First-principles data

As measured, unstrained Fe (Im-3m) has a saturation moment per atom of 2.2 μB (bulk). revTPSS predicts that bcc Fe [Im-3m] (+1% biaxial strain in the (001) plane) has a magnetic moment of 2.21 μB per atom.
rev-vdW-DF2 gives orthorhombic Sn₂FeNbO₆ [Pmm2] (+0.8% uniaxial strain along [010]) a magnetic moment of 0.50 μB per atom.
WC predicts that MnNi2Zn [Pmmm] (+4.5% shear strain between [010] and [100]) has a magnetic moment of 1.08 μB per atom.
DFT (PBEsol) gives monoclinic PdRuCo₈ [P2/m] (-3% biaxial strain in the (010) plane, other dimensions held) a magnetic moment of 1.19 μB per atom.
In the lab, Fe0.333Co0.333Ni0.333 (alloy, Fm-3m) shows a saturation moment per atom of 1.702 μB (5 K, SQUID magnetometry). r2SCAN meta-GGA predicts that tetragonal FeCoNi [I4mm] has a magnetic moment of 1.79 μB per atom.
HSE06 hybrid DFT gives MnAs2O6 [P-31m] a magnetic moment of 0.56 μB per atom.
DFT (PBE) predicts that orthorhombic MnFeRuNi₅ [Pmm2] has a magnetic moment of 0.93 μB per atom.
DFT (PBEsol) gives hexagonal TiCo₂ [P6₃/mmc] a magnetic moment of 0.31 μB per atom.